| Compound | Space group | System | measured | Functional | Remark | Calculated min. direct gap [eV] |
|---|---|---|---|---|---|---|
| HfO2 | Pca21 | (100) surface, 5.2 Å film | bulk HfO2 (phase not stated): smallest direct gap = 5.9 eV | optB86b-vdW | doubtful: the cells may differ in a second way, such as a distortion that only some of them made, so their differences needn't come from the stated change | 4.058 |
| AlGaS3 | C2/m, monoclinic | (100)-oriented surface, 15.1 Å film | - | r2SCAN | - | 1.411 |
| thallium monoselenide | I4/mcm, tetragonal | (101)-oriented surface, 10.3 Å film | bulk TlSe (I4/mcm): smallest direct gap = 1.05 eV (along c, polarised optical measurement) | PBE | doubtful: the cells may differ in a second way, such as a distortion that only some of them made, so their differences needn't come from the stated change | 0.785 |
| lithium bismuthate | R-3c, rhombohedral | - | LiBiO3 (Pccn): optical gap = 1.7 eV (diffuse reflectance) | PBEsol | - | 0.792 |
| ZrSiC2 | P63mc, hexagonal | (10-10)-oriented surface, 11.4 Å film | - | PBEsol | doubtful: the gap is so narrow that the bands may be crossed or inverted | 0.336 |
| ordered Mg0.5Zn0.5O | I41/amd, tetragonal | (001)-oriented surface, 10.6 Å film | Mg0.5Zn0.5O (alloy, P63mc): band gap = 4.5 eV (film) | LDA | - | 2.919 |
| WZ indium phosphide | - | (11-20)-oriented surface, 4.2 Å film | InP (P63mc): band gap = 1.42 eV (nanostructure, 300 K, photoluminescence) | PBE | - | 2.048 |
| barium tetrafluorostannate | P4/nmm, tetragonal | - | - | r²SCAN+D3(BJ) | - | 3.942 |
| La2OS2 | Pnma, orthorhombic | - | - | PBE+D3(BJ) | - | 2.016 |
| HfTiO4 | P2/c | - | - | PBEsol | - | 2.944 |
| ordered AlP0.4As0.6 | R3m, rhombohedral | - | - | HSEsol | - | 2.780 |
| PtRbCsCl6 | F-43m, cubic | - | - | HSE06@PBE | - | 3.383 |
| A-type yttrium oxide | - | - | Y2O3 (Ia-3): band gap = 5.6 eV (approximate value) | HSE06@PBE | - | 6.368 |
| PdLi2H4 | I4/mmm, tetragonal | (101)-oriented surface, 7.4 Å film | - | PBE | - | 2.150 |
| ordered InSe0.5S0.5 | R3m, rhombohedral | nanosheet, 3 layers | - | HSE06 | - | 1.815 |
| low cristobalite (silica) | - | (001)-oriented surface, 8.9 Å film | bulk SiO2 (P42/mnm): optical gap = 8.75 eV (single crystal, 290 K, optical absorption threshold) | HSE06@PBE | - | 5.508 |
| NbTaMgO6 | P-421m, tetragonal | (100)-oriented surface, 9.5 Å film | - | HSE06@PBE | - | 4.870 |
| ordered In0.5Al0.5N | Pna21, orthorhombic | - | In0.5Al0.5N (alloy, wurtzite, P63mc): optical gap = 2.56 eV (film, sputtered on sapphire, degenerate n-type 10^20-10^21 cm-3, Burstein-Moss shifted) | PBE | - | 1.636 |
| ordered Hf0.5Zr0.5S2 | P2/m, monoclinic | nanosheet, 1 layer | - | HSE06 | - | 1.941 |
| ordered Na0.5Li0.5S | C2/m, monoclinic | (010)-oriented surface, 11.4 Å film | - | HSE06@PBE | - | 2.488 |
| GaInSSe | R3m, rhombohedral | nanosheet, 2 layers | - | HSE06@PBE | - | 1.980 |
| Pt2SSe2Te | P3m1, trigonal | nanosheet, 1 layer | - | PBE+D3(BJ) | doubtful: the gap is so narrow that the bands may be crossed or inverted | 0.730 |
| LaTeF | P4/nmm, tetragonal | (100)-oriented surface, 10.6 Å film | - | HSE06 | - | 2.034 |
| Al3N2As | - | (100) film, about 10 Å thick (on the ordered crystal's own axes), with Sb for the outermost As | - | HSEsol | - | 2.025 |
| SnHfS4 | Imma, orthorhombic | - | - | LDA | - | 0.178 |
| Cs2Se3 | Cmc21 | (100) surface, 16.2 Å film | - | PW91 | - | 0.871 |
| Ga2Al2P3Cl3 | C2 | (100) surface, 20.5 Å film | - | vdW-DF-C09 | - | 1.348 |
| ordered Cs0.5Na0.5F | R-3m, rhombohedral | (11-20)-oriented surface, 5.7 Å film | - | HSEsol | - | 5.599 |
| Janus SnSSe | P3m1 | sheet, 3 layers | - | HSE06@PBE | - | 1.683 |
| YKS2 | R-3m, rhombohedral | (11-20)-oriented surface, 4.1 Å film | - | HSE06 | - | 4.004 |
| InGaO3 | R-3 | (0001) surface, 19.1 Å film | bulk InGaO3 (β-Ga2O3 type, C2/m): band gap = 3.3 eV (approximate) | HSE06@PBE | - | 3.000 |
| In2CuPS2 | I-4m2, tetragonal | (100)-oriented surface, 4.0 Å film | - | HSE06 | - | 1.888 |